formula & space group & system & method & remark & result & measured \\
\hline
trimanganese bis(orthophosphate) (Mn$_{3}$(PO$_{4}$)$_{2}$) & P2$_{1}$/c, monoclinic & (100)-oriented surface & DFT-r2SCAN & - & surface energy 0.52 J/m² & - \\
WCsO$_{3}$F & P$\bar{6}$, hexagonal & V$_\text{Cs}$ defect & r2SCAN, against HSE06's band edges & - & defect's donor level, below the conduction-band bottom 3.45 eV; defect's acceptor level, above the valence-band top 0.91 eV; defect's deepest level, from the nearer band edge 0.91 eV & - \\
niobium sulfide Nb$_{5}$S$_{4}$ & I4/m, tetragonal & (130)-oriented surface & DFT-r2SCAN & - & surface energy 1.10 J/m² & - \\
tantalum vanadium sulfide Ta$_{5}$V$_{16}$S$_{40}$ & Pm, monoclinic & - & DFT-r2SCAN & - & energy of formation -1.12 eV per atom & - \\
CsRbCu2TiO4 & Ima2 & - & r2SCAN+rVV10 & - & energy of formation -1.86 eV per atom & - \\
La-Rh compound La$_{7}$Rh$_{6}$ & P6$_{3}$/m, hexagonal & (21$\bar{3}$0)-oriented surface & DFT-r2SCAN & - & surface energy 0.99 J/m² & - \\
Ca-Mg-Cu compound Ca$_{6}$MgCu$_{22}$ & I4mm, tetragonal & - & DFT-r2SCAN & - & density 5.95 g/cm³; energy above competing phases 62 meV/atom; cohesive energy 3.50 eV/atom; states at Fermi level 0.36 per eV per atom & - \\
Al$_{6}$KCsO$_{4}$N$_{4}$ & C222, orthorhombic & - & r2SCAN+rVV10 & - & energy of formation -2.11 eV per atom & - \\
CaMnB$_{2}$O$_{6}$ & R$\bar{3}$, rhombohedral & - & r2SCAN+rVV10 & - & bulk modulus 144 GPa & - \\
La2Zn17 & R-3m & - & DFT-r2SCAN & - & volume 16.3 Å³ per atom & volume 16.89 Å³/atom (diffraction) \\
MgSn3Si2Te8 & R-3m & - & r2SCAN+rVV10 & - & net moment 0.00 μB per atom & - \\
ZnInAlSnN4 & Pc & - & r2SCAN+rVV10 & - & net moment 0.00 μB per atom & - \\
Bi2O3 & Pbcn & temperature: 300 & Boltzmann equation in r2SCAN & - & mean lattice thermal conductivity at 300 K by the Boltzmann equation in r2SCAN 2.55 W/(m K); lattice thermal conductivity in its worst direction at 300 K by the Boltzmann equation in r2SCAN 1.40 W/(m K); ratio of the best direction's lattice thermal conductivity to the worst's at 300 K by the Boltzmann equation in r2SCAN 2.33; mean width of the phonons, as a share of their frequency, at 300 K by the Boltzmann equation in r2SCAN 3.51 %; share of the lattice thermal conductivity that is tunnelling between modes at 300 K by the Boltzmann equation in r2SCAN 12.72 % & - \\
LiCsB$_{2}$C$_{14}$ & P2/m, monoclinic & - & DFT-r2SCAN & - & bulk modulus 115 GPa & - \\
yttrium bismuth scandium oxide YBi$_{2}$ScO$_{8}$ & C2/c, monoclinic & - & DFT-r2SCAN & - & bulk modulus 135 GPa & - \\
lanthanum silicide La$_{5}$Si$_{4}$ & P4$_{1}$2$_{1}$2, tetragonal & - & DFT-PBEsol & - & bulk modulus 60 GPa & - \\
calcium gold oxide Ca$_{3}$Au$_{2}$O$_{4}$ & C2/m, monoclinic & - & DFT-r2SCAN & - & volume 15.3 Å³ per atom & - \\
IrIn15Sb16 & I-4m2 & - & r2SCAN+rVV10 & - & energy of formation -0.14 eV per atom & - \\
Zr4Nb4Si8Sb4Se3S & P4mm & - & DFT-r2SCAN & - & volume 18.3 Å³ per atom & - \\
GaRh$_{2}$RuMnSi (0001) surface & P3m1, trigonal & - & DFT-r2SCAN & - & adsorption energy of whole CH4 in r2SCAN -0.14 eV & - \\
Ag$_{14}$Sb$_{12}$O$_{37}$ & P3, trigonal & - & DFT-r2SCAN & - & energy of formation -1.06 eV per atom & - \\
K2Ba3HgAs2S2 & P-3m1 & - & DFT-r2SCAN & - & volume 33.9 Å³ per atom & - \\
cadmium zinc selenide CdZn$_{3}$Se$_{4}$ & I$\bar{4}$2m, tetragonal & - & r2SCAN+rVV10 & - & energy of formation -0.80 eV per atom & - \\
barium niobium oxide Ba$_{2}$Nb$_{2}$O$_{7}$ & Imma, orthorhombic & (110)-oriented surface & r2SCAN+rVV10 & may be polar & surface energy 1.03 J/m² & - \\
cesium barium strontium bromide Cs$_{2}$BaSrBr$_{6}$ & P2$_{1}$/c, monoclinic & - & an estimate of Ce³⁺'s light (r2SCAN+U ΔSCF and a learned potential's force constants) & - & estimated Stokes shift of Ce³⁺ 0.14 eV; estimated width of each of Ce³⁺'s two emission bands at 300 K 141 meV & - \\
Ta-W-Au compound Ta$_{2}$WAu & P4/nmm, tetragonal & - & DFT-r2SCAN & - & energy of formation -0.13 eV per atom & - \\
Pd-Au-Sn compound Pd$_{5}$Au$_{4}$Sn & P$\bar{4}$m2, tetragonal & (115)-oriented surface & DFT-r2SCAN & - & surface energy 1.15 J/m² & - \\
Ga$_{10}$Zn$_{6}$Ge$_{9}$N$_{26}$ & P3, trigonal & - & DFT-r2SCAN & - & density 5.95 g/cm³; energy above competing phases 43 meV/atom; cohesive energy 4.25 eV/atom & - \\
cesium gold tin telluride CsAuSn$_{14}$Te$_{14}$ & I4/m, tetragonal & - & r2SCAN+rVV10 & - & shear modulus 14 GPa; Young's modulus 38 GPa & - \\
Sr4GeSi3O8(OH)8 & P2 & - & a search for surface states (r2SCAN) & may differ on a face or cut of like energy & calculated part of the gap that surface states fill 0.50 eV; calculated reach of filled surface states into the gap 0.36 eV; calculated reach of empty surface states into the gap 0.14 eV & - \\
NbTi$_{4}$ZrRbSi$_{10}$As$_{2}$ & Pmm2, orthorhombic & - & DFT-r2SCAN & - & energy of formation -0.61 eV per atom & - \\
Zr$_{6}$Sc$_{4}$C$_{8}$SCl$_{3}$ (0001) surface & P$\bar{3}$m1, trigonal & slab: large & RPBE & - & adsorption energy of H by RPBE -0.29 eV; adsorption energy of OH by RPBE 1.23 eV; adsorption energy of H less that of OH by RPBE -1.52 eV & - \\